Calculated properties

Crystal	Space group	System	experiment	Method	Result
Ag₅Pb₂O₆	P3̄1m, no. 162	-	a = 5.941, c = 6.435 Å (diffraction)	DFT (r2SCAN)	unit cell dimension a 5.959 Å; c 6.466 Å
ordered Sc₀.₅In₀.₅ZrN₂	R3m, no. 160	substitutional Ga on the In site (Ga_In), 1 in 4	-	DFT (r2SCAN)	unit cell dimension a 3.237 Å; c 31.55 Å; doped-site bond distance d_avg, averaged over the 6 nearest neighbours 2.241 Å; ΔV/V (per-atom volumes) -1.442 %
MoWS4	-	sheet	-	DFT-PBEsol	unit cell dimension a 3.144 Å; mean nearest-neighbor separation 2.394 Å; thickness between the outermost atoms 3.127 Å; average nearest-neighbor distance around Mo (CN = 6) 2.395 Å; average nearest-neighbor distance around W (CN = 6) 2.396 Å
Cs4AgAu3O4	Fmm2	Co substituting for Au (site 1 of 2), 1 in 9	-	DFT (r2SCAN)	unit cell dimension a 6.204 Å; cell parameter along the b axis 14.62 Å; c 14.22 Å; doped-site bond distance d_avg, averaged over the 2 nearest neighbours 1.775 Å; ΔV/V (per-atom volumes) -0.609 %
rock-salt indium phosphide	-	substitutional Bi on the In site (Bi_In), 1 in 16	-	DFT (r2SCAN)	unit cell dimension a 5.515 Å; doped-site bond distance d_avg, averaged over the 6 nearest neighbours 2.818 Å; ΔV/V (per-atom volumes) 1.125 %
tungsten phosphide	-	film, in (100) orientation,, about 9 Å thick	-	DFT-PBE	unit cell dimension a 3.269 Å; cell parameter along the b axis 6.251 Å; mean nearest-neighbor separation 2.451 Å; thickness between the outermost atoms 7.495 Å
ordered In₀.₅Ga₀.₅P₀.₅As₀.₅	P3m1, no. 156	substitutional Zn on the In site (Zn_In), 1 in 9	-	DFT-PBEsol	unit cell dimension a 4.046 Å; c 6.669 Å; doped-site bond distance d_avg, averaged over the 4 nearest neighbours 2.381 Å; ΔV/V (per-atom volumes) -1.557 %
magnesium sulfide	P6₃mc, no. 186	substitutional Br on the S site (Br_S) (site 4 of 4), 1 in 24	-	DFT-PBEsol	unit cell dimension a 4.021 Å; c 26.22 Å; doped-site bond distance d_avg, averaged over the 4 nearest neighbours 2.733 Å; ΔV/V (per-atom volumes) 1.668 %
MgNiH2	P4/mmm	under +1% of biaxial strain in the (001) plane (on the ordered crystal's own axes)	-	DFT-PBEsol	unit cell dimension a 3.285 Å; c 3.124 Å
ordered Al₀.₇₅Ga₀.₂₅P	P4̄3m, no. 215	-	-	DFT-PBEsol	unit cell dimension a 5.464 Å; D_calc 2.796 g cm⁻³; mean nearest-neighbor separation 2.365 Å; average nearest-neighbor distance around Ga (CN = 4) 2.365 Å
ordered MoS₁.₂₅Se₀.₇₅	P3m1, no. 156	substitutional Fe on the Mo site (Fe_Mo) (site 1 of 4), 1 in 12	-	PBE+D3(BJ)	unit cell dimension a 3.189 Å; c 24.58 Å; doped-site bond distance d_avg, averaged over the 6 nearest neighbours 2.368 Å; ΔV/V (per-atom volumes) -0.637 %
FePtNi6	P4/mmm	Au substituting for Ni (next to 8 Ni and 4 Pt), 8.33% Au	-	DFT-PBEsol	unit cell dimension a 3.646 Å; c 6.978 Å; doped-site bond distance d_avg, averaged over the 12 nearest neighbours 2.622 Å; ΔV/V (per-atom volumes) 4.146 %